DFT results

Y4RuAl12 [Im-3m] by r²SCAN → Y 4d PDOS at E$_F$ (states/eV/Y atom) 0.55, Ru 4d PDOS at E$_F$ (states/eV/Ru atom) 0.80, Al 3p PDOS at E$_F$ (states/eV/Al atom) 0.27
Nb$_{14}$VW [P4/mmm, #123] by r²SCAN → shear elastic modulus 37.4 GPa, modulus of elasticity in tension 105 GPa, Poisson's ratio (μ) 0.40, ρ 9.02 g/cc, bulk modulus 177 GPa, elastic anisotropy (universal index) 1.2
hematophanite-type Pb$_4$Fe$_3$O$_8$Br by HSE → largest absolute integrated magnetization in any Fe atomic sphere 3.94 μ_B, largest absolute integrated magnetization in any O atomic sphere 0.13 μ_B [lab value: ordered moment = 4.01 μB (for Fe, 10 K, neutron powder diffraction)]
C$_{30}$H$_{34}$O$_8$ [P-1, #2] by r²SCAN+rVV10 → formation energy from the elements -0.20 eV atom⁻¹